Calculated properties

Within GW (G0W0 from PBE), Cd₂ZnTe₃ (No. 156) is found to have a calculated band gap E_g of 1.43 eV. RbLuPI (No. 160) (at 4 GPa) was studied in HSE06@PBE, where its calculated band gap E_g equals 2.66 eV. Within PBE, In₂GaAl₂P₅ (No. 8) is found to have a calculated band gap E_g of 1.46 eV. Within PBE, Au₂Cu₂In₃Sn (No. 25) (+1% biaxial strain in the (001) plane) is found to have a calculated band gap E_g of 0.00 eV. GeBi2Sb2Se7 (P3m1) (+1% biaxial strain in the (0001) plane) was studied in HSE06@PBE (remark: doubtful: the step to a band edge, which was taken from another method's bands, may not hold here), where its calculated band gap E_g equals 0.28 eV. Within r2SCAN, Li₂Fe₃TeO₈ (No. 186) (remark: doubtful: the gap is so narrow that the bands may be crossed or inverted) is found to have a calculated band gap E_g of 0.11 eV. InTe (No. 194) was studied in HSE06@PBE, where its calculated band gap E_g equals 0.71 eV. When InTe (P63/mmc) is measured, the band gap is 1.8 eV (film, 2 layers, scanning tunnelling spectroscopy). MgGe₂TeO₆ (No. 225) was studied in LAK, where its calculated band gap E_g equals 2.57 eV.